LiSr2RuO6 (I4/m); r2SCAN; formation energy: -2.08 eV per atom
InGa3P2Sb2 (C2); PBEsol+D3(BJ) (remark: doubtful: it includes the strain energy of another functional's geometry); formation energy: -0.15 eV per atom
La4MnOSe6 (P63mc); HSE06 (remark: doubtful: it includes the strain energy of another functional's geometry); formation energy: -2.31 eV per atom
Cu2Sb2Se5 (C2/m); r²SCAN+D3(BJ); formation energy: -0.16 eV per atom
La6Ni4N6SbP3 (Amm2); HSE06; formation energy: -1.16 eV per atom
YCo4Sn6 (I-42m); LDA (remark: doubtful: it includes the strain energy of another functional's geometry); formation energy: -0.36 eV per atom
MgHg4SeTe4 (Imm2); rSCAN (remark: doubtful: it includes the strain energy of another functional's geometry); formation energy: -0.40 eV per atom
TiCr6P4 (P-6m2); WC (remark: doubtful: it includes the strain energy of another functional's geometry); formation energy: -0.60 eV per atom
Ag4CuS2 (R-3m); PBEsol; formation energy: 0.00 eV per atom
Sn2SSe (Pmc21), sheet, 1 layer; rev-vdW-DF2; formation energy: -0.39 eV per atom
Ba3CaZn4Sn4 (C2/m); PET-OMat-S (machine-learned potential); formation energy: -0.50 eV per atom
Pd2Cu7Sn3 (Imm2); PET-OMat-S (machine-learned potential); formation energy: -0.12 eV per atom
BeZnSi2P4 (Ama2); r2SCAN; formation energy: -0.35 eV per atom
YbAgGe (P-62m); HSE06; formation energy: -0.41 eV per atom
Hf2TiN (Immm); r²SCAN+SOC; formation energy: -1.03 eV per atom
Pd6SnSb2 (P-62m); r²SCAN+SOC; formation energy: -0.45 eV per atom
Sn3TeSeS4, sheet; MACE-MPA-0 (machine-learned potential); formation energy: -0.33 eV per atom
IrIn2BiO8 (Cmmm); r²SCAN+rVV10 (remark: not the ground state; doubtful: it includes the strain energy of another functional's geometry); formation energy: -1.33 eV per atom
Ge3Sn2Pb3 (Fmm2); PBEsol; formation energy: 0.20 eV per atom
La2Cu2Ga (Immm); HSE06 (remark: doubtful: it includes the strain energy of another functional's geometry); formation energy: -0.35 eV per atom
RhCoZnAl (F-43m); SevenNet-l3i5 (machine-learned potential); formation energy: -0.54 eV per atom
CrCo3 (I4/mmm); r2SCAN (remark: doubtful); formation energy: 0.24 eV per atom
HgPF6Br (P1); vdW-DF3-opt2 (remark: doubtful: it includes the strain energy of another functional's geometry); formation energy: -2.10 eV per atom
Mg2Al3B10 (P6/mmm); LDA (remark: doubtful: it includes the strain energy of another functional's geometry); formation energy: -0.15 eV per atom
ε-Ti2N (P42/mnm); HSE06 (remark: doubtful: it includes the strain energy of another functional's geometry); formation energy: -1.43 eV per atom [expt.: formation enthalpy -397.4 kJ/mol (handbook value quoted as experimental)]
HfZrTa4Mo2C6 (Pm); PBEsol; formation energy: -0.54 eV per atom
Mg2Rh (I4/mmm); HSE06 (remark: doubtful: it includes the strain energy of another functional's geometry); formation energy: -0.55 eV per atom
Pd3C (P6322); TM; formation energy: 0.15 eV per atom
Ag3I2ClBr6 (C2/m); PBEsol; formation energy: -0.32 eV per atom
PtNb2Se6 (C2/m); r²SCAN+rVV10+SOC (remark: doubtful: it includes the strain energy of another functional's geometry); formation energy: -0.81 eV per atom
Ti2MoSb (P4/mmm); WC (remark: doubtful: it includes the strain energy of another functional's geometry); formation energy: -0.35 eV per atom
Sn5Ge3O8 (Pmm2); TM (remark: doubtful: it includes the strain energy of another functional's geometry); formation energy: -1.32 eV per atom